1. IrCoSr3O6 (R-3c): PBEsol lattice constant a 9.551 Å, lattice constant c 11.00 Å, density 6.992 g/cm³, mean distance to the nearest neighbour 2.147 Å, shortest distance from O to its first shell of neighbours 2.021 Å, longest distance from O to its first shell of neighbours 2.134 Å; vs experiment: a = 9.598, c = 11.138 Å (4 K, neutron powder diffraction)
2. AlY2InN4 (P3m1): PBEsol shear modulus (Hill average) 38.40 GPa, Young's modulus (Hill average) 104.8 GPa, elastic constant C11 188.7 GPa, elastic constant C12 106.0 GPa, elastic constant C13 105.9 GPa
3. Mo2CeCSi2 (P4/mmm): PBEsol lattice constant a 4.183 Å, lattice constant c 5.297 Å, density 7.171 g/cm³, mean distance to the nearest neighbour 2.266 Å, shortest distance from Mo to its first shell of neighbours 2.091 Å, longest distance from Mo to its first shell of neighbours 2.091 Å; vs experiment: a = 4.213, c = 5.376 Å (tetragonal CeCr2Si2C-type)
4. MgCd2ZnO4 (P3m1): MACE-MPA-0 (machine-learned potential) (remark: without LO-TO splitting) highest zone-center phonon frequency 559 cm-1
5. InPdLi2 (F-43m), +1% uniaxial strain along [111]: PBE lattice constant a 6.419 Å, density 5.905 g/cm³, mean distance to the nearest neighbour 2.770 Å, shortest distance from Pd to its first shell of neighbours 2.768 Å, longest distance from Pd to its first shell of neighbours 2.813 Å, mean transverse strain -0.249 %
6. CeBrCl2 (Pm): revPBE (remark: doubtful: it includes the strain energy of another functional's geometry) formation energy -2.02 eV/atom
7. NbTaN2 (P-6): SevenNet-0 (machine-learned potential) formation energy -0.93 eV/atom
8. SnSi5C4Ge2 (P3m1), -1.2% uniaxial strain along [1-100]: LDA density of states within about 0.4 eV of the Fermi level 0.170 states/eV per atom